## D019 Ir3W (P63/mmc, no. 194)
LDA results
remark: doubtful: it includes the strain energy of another functional's geometry
ΔH_f: -0.4 eV atom⁻¹

## Ga2Co2Sr (I4/mmm, no. 139)
mBEEF results
remark: doubtful: it includes the strain energy of another functional's geometry
ΔH_f: -0.2 eV atom⁻¹

## TaSc2B2 (C2/c, no. 15)
r2SCAN results
ΔH_f: -0.3 eV atom⁻¹

## ordered PbSe0.25Te0.75 (Cmmm, no. 65)
SevenNet-0 (machine-learned potential) results
ΔH_f: -0.5 eV atom⁻¹

## HgCdMg2Te4 (P3m1, no. 156)
r2SCAN results
ΔH_f: -0.7 eV atom⁻¹

## BiCuBaAs (P4/nmm, no. 129)
SevenNet-0 (machine-learned potential) results
ΔH_f: -0.6 eV atom⁻¹

## TiMg2O4 (P4122, no. 91)
r2SCAN-L results
ΔH_f: -3.1 eV atom⁻¹
lab value: TiMg2O4 (alloy, Fd-3m): formation enthalpy -2163 kJ/mol (298 K, quoted from thermochemical tables)

## Nb5Se4 (I4/m)
r2SCAN results
ΔH_f: -0.8 eV atom⁻¹

## Ga2Cu4Au5 (C2/m, no. 12)
GAM results
remark: doubtful: it includes the strain energy of another functional's geometry
ΔH_f: -0.1 eV atom⁻¹

## MgSiO3 (Cm, no. 8)
r2SCAN results
ΔH_f: -2.8 eV atom⁻¹
lab value: MgSiO3 (enstatite (orthorhombic), Pbca): formation enthalpy -1546.8 kJ/mol (298.15 K)

## Al6Ni3CoW6 (P-6, no. 174)
SOGGA results
remark: doubtful: it includes the strain energy of another functional's geometry
ΔH_f: 0.1 eV atom⁻¹

## GaHf2C (R-3m, no. 166)
rev-vdW-DF2 results
remark: doubtful: it includes the strain energy of another functional's geometry
ΔH_f: -0.9 eV atom⁻¹

## AlGaBaSe4 (P4/nbm, no. 125)
PBEsol results
ΔH_f: -1.2 eV atom⁻¹

## Ge4Sn4SeSTe6 (I4mm, no. 107)
SOGGA results
ΔH_f: -0.2 eV atom⁻¹

## Cu2Hf (I4/mmm, no. 139)
PBEsol results
ΔH_f: -0.1 eV atom⁻¹

## ScLaP2 (R-3m, no. 166)
PBEsol results
ΔH_f: -1.5 eV atom⁻¹

## PdCu5TiY (Pmm2, no. 25)
SevenNet-l3i5 (machine-learned potential) results
ΔH_f: -0.3 eV atom⁻¹

## InTi4GeC2 (P-6m2, no. 187)
SevenNet-0 (machine-learned potential) results
ΔH_f: -0.8 eV atom⁻¹

## NbEuNaKO5 (P4/nmm, no. 129)
PBEsol results
ΔH_f: -2.6 eV atom⁻¹

## Pt2CoFe2Mn (P4mm, no. 99)
LDA results
remark: doubtful: it includes the strain energy of another functional's geometry
ΔH_f: 0.0 eV atom⁻¹

## Ga5PdRh4 (P4/mmm, no. 123)
PET-OMat-S (machine-learned potential) results
ΔH_f: -0.6 eV atom⁻¹

## TaZr2Si2 (P4/mbm, no. 127)
HSE06 results
remark: doubtful: it includes the strain energy of another functional's geometry
ΔH_f: -0.9 eV atom⁻¹

## V2ZrN4 (Cmcm, no. 63)
SOGGA results
remark: doubtful: it includes the strain energy of another functional's geometry
ΔH_f: -1.3 eV atom⁻¹

## Y2LuScO6 (P21/c)
r2SCAN results
ΔH_f: -3.8 eV atom⁻¹